## scheelite-type calcium molybdate, H_{O}, sublattice concentration 1/16
HSE12s results
theoretical largest spacing between adjacent energy levels near the Fermi level: 2.654 eV
theoretical electronic gap between occupied and empty levels: 2.571 eV
total magnetization of the cell: 1 μB
highest spin magnetic moment among all atomic sites: 0.490 μB
measured: undoped CaMoO4 (I41/a): band gap = 3.87 eV (powder, optical band gap)

## NbS7SeW3 (space group Cm), Cl_{S} (site 4 of 7), sublattice concentration 1/14
HSE06+D3(BJ) results
remark: doubtful: it includes the strain energy of another functional's geometry
ΔE_sub: -0.24 eV

## Pt2Si3 (space group P63/mmc), Au substituting for Pt, 1 in 16
PBEsol results
density of states within about 0.4 eV of the Fermi energy: 0.295 states/eV per atom

## FeCoPt6 (space group Fm-3m)
PBEsol results
density of states within about 0.4 eV of the Fermi energy: 1.193 states/eV per atom
spin polarization near E_F: -40.92 %
arithmetic mean of the Voigt and Reuss shear moduli: 99.64 GPa
Young's modulus (Voigt–Reuss–Hill average): 265.0 GPa
C11: 354.5 GPa
C12: 211.6 GPa

## Br3CdIn (010) surface (space group Pnma), film 8.1 angstroms in thickness
WC results
conduction band minimum below the vacuum level: 3.06 eV

## TaSn3SSe7 (space group Pm), neutral Se vacancy (site 3 of 7), 24-atom cell, from the pure elements
HSE06+D3(BJ) results
remark: doubtful: it includes the strain energy of another functional's geometry
formation enthalpy: 2.13 eV

## BaMgPdSr (11-20) surface (space group R3m), film 9.1 angstroms in thickness
AM05 results
WF: 1.80 eV

## MnSe (manganese selenide) (space group R-3m), S_{Se} (site 1 of 2), sublattice concentration 1/12
HSE06 results
remark: not the ground state
total magnetization of the cell: 59.74 μB
highest spin magnetic moment among all atomic sites: 4.553 μB

## SnGe3Se3S (space group Amm2)
BEEF-vdW results
atomic volume: 25.1 Å³/atom

## CaMgN3Ta (100) surface (space group P21/m), film 11.5 angstroms in thickness
BEEF-vdW results
IP: 3.10 eV

## Mn8N (space group Fm-3m), C_{N}, sublattice concentration 1/4
PBEsol results
remark: doubtful
density of states within about 0.4 eV of the Fermi energy: 1.047 states/eV per atom
spin polarization near E_F: -12.72 %
total magnetization of the cell: 1.451 μB
highest spin magnetic moment among all atomic sites: 2.034 μB

## AuCu4Sn3 (space group Pmm2), Pt_{Au}, sublattice concentration 1/4
r2SCAN+SOC results
density of states within about 0.4 eV of the Fermi energy: 0.396 states/eV per atom

## Al8NiSc2 (space group P4/mmm), Ti_{Sc}, sublattice concentration 1/8
r2SCAN results
density of states within about 0.4 eV of the Fermi energy: 0.312 states/eV per atom

## Zr3O2, (10-11) film, about 12 Å thick
HSE03 results
remark: doubtful: this k-mesh is coarse for a metal
WF: 2.80 eV

## AgBa2Cu3O4 (space group C2/m)
PBEsol+D3(BJ) results
atomic volume: 16.0 Å³/atom

## Sb2Te3 (antimony telluride) (space group Fdd2)
r2SCAN results
remark: doubtful: it relaxed to a cell whose proportions differ from the given one's by over 8%; without LO-TO splitting
highest optical phonon frequency at Γ: 165 1/cm
measured: Sb2Te3 (rhombohedral): highest zone-centre phonon = 165 cm⁻¹ (A1g mode)